We ran PW91 on manganese aluminate spinel (space group Fd3̄m) and found that its computed largest eigenvalue gap in the neighborhood of the Fermi level is 2.583 eV and its computed E_LUMO − E_HOMO is 2.583 eV.
When Na₆MnCl₈ (space group Fm3̄m) is calculated with HSE06, the computed largest eigenvalue gap in the neighborhood of the Fermi level is 5.285 eV, the computed E_LUMO − E_HOMO is 5.285 eV and the largest single-site spin moment (m_max) is 4.554 μ_B.
When HfZrO₄ (HZO) (space group I4₁/a) is calculated with HSE06@PBE, the computed largest eigenvalue gap in the neighborhood of the Fermi level is 6.278 eV and the computed E_LUMO − E_HOMO is 6.278 eV.
When a neutral N vacancy (next to 1 Al and 3 Sc) in ScAl2N3 (space group P3m1) (24-atom cell) is calculated with HSEsol, the computed largest eigenvalue gap in the neighborhood of the Fermi level is 1.005 eV, the computed E_LUMO − E_HOMO is 0.563 eV, the total spin moment ms of the cell is 0.997 μ_B and the largest single-site spin moment (m_max) is 0.139 μ_B.
When the point defect Va_{In}× in wurtzite indium phosphide (space group P6₃mc) (calculated in a cell of 36 atoms) is calculated with PBE (remark: doubtful: the moment doesn't fit the electron count, so bands are partly filled on this k-mesh), the computed largest eigenvalue gap in the neighborhood of the Fermi level is 0.420 eV and the computed E_LUMO − E_HOMO is 0.000 eV. In the lab, InP (P63mc) shows a band gap of 1.42 eV (nanostructure, 300 K, photoluminescence).
When Fe2TeSO8F2 (space group C2) is calculated with HSE06, the computed largest eigenvalue gap in the neighborhood of the Fermi level is 3.842 eV, the computed E_LUMO − E_HOMO is 3.842 eV and the largest single-site spin moment (m_max) is 4.057 μ_B.
We ran r2SCAN on CdZn₄O₅ (space group Cm) and found that its computed largest eigenvalue gap in the neighborhood of the Fermi level is 0.509 eV and its computed E_LUMO − E_HOMO is 0.509 eV.
When the point defect Liᵢ× in YSeH (space group P6̄m2) (calculated in a cell of 24 atoms) is calculated with LAK, the computed largest eigenvalue gap in the neighborhood of the Fermi level is 2.308 eV and the computed E_LUMO − E_HOMO is 0.000 eV.